PET-OMAD-S (machine-learned potential) predicts that Ga₅P₃Sb₂ (R3m) (fixed In₅P₃Sb₂ cell) (remark: without LO-TO splitting) has a highest optical phonon frequency at Γ of 277 cm^-1. rVV10 predicts that Mg₂PbI₆ (C2/m) (remark: without LO-TO splitting) has a highest optical phonon frequency at Γ of 220 cm^-1. GAM predicts that CuCdGaTe₃ (Cm) has a lowest q = 0 optical phonon frequency ν_opt (minus sign if imaginary) of 41.02 cm^-1. As measured, unstrained Nb2O5 (orthorhombic, Pbam) has a band gap of 3.5 eV. DFT-HSE06 gives R-niobium(V) oxide (-2% strain applied along the [010] axis) a calculated minimum direct energy gap of 4.378 eV. DFT (LDA) predicts that Sc2PSe (P4/mmm) has an atomic volume of 18.2 Å3/atom. DFT-r2SCAN gives Ca₆SeS₄ (C2/m) an atomic volume of 25.6 Å3/atom. DFT-PBEsol gives Sr2Pd3 (Immm) a ΘD (elastic) of 229.2 K. DFT-PBEsol predicts that Ta2Si (P-3m1) has an average DOS within approximately ±0.4 eV of the Fermi level of 0.452 states/eV per atom and a maximum zone-centre phonon frequency ω_max of the modelled cell of 425.0 cm^-1. As measured, PdSe2 (Pbca) has a volume of 21.20 Å³/atom (diffraction). DFT (LDA) gives 1T-palladium diselenide (P-3m1) an atomic volume of 18.7 Å3/atom. DFT-r2SCAN gives KSrIrH6 (F-43m) an atomic volume of 12.9 Å3/atom. r2SCAN+D3(BJ) predicts that PdO2 (P63mc) (+1% biaxial strain in the (0001) plane) has a strain-induced change in total energy of 2.555 meV atom⁻¹ and an avg. in-plane stress (+ = tension) of 3.730 GPa. rev-vdW-DF2 predicts that AsP₅ (Cm) has a calculated energy band gap of 0.27 eV. DFT-HSE06 gives Zr2Nb (I4/mmm) a calculated energy band gap of 0.00 eV. DFT-PBEsol predicts that AuIn (Pnma) (remark: without LO-TO splitting) has a highest optical phonon frequency at Γ of 147 cm^-1. DFT-r2SCAN predicts that B2 CoHf (Pm-3m) (fixed CoIn cell) has a net spin moment of 0.49 Bohr magnetons per atom. SCAN gives BaMgYWO₆ (Cm) (remark: doubtful: it includes the strain energy of another functional's geometry) a formation energy of -2.90 eV per atom.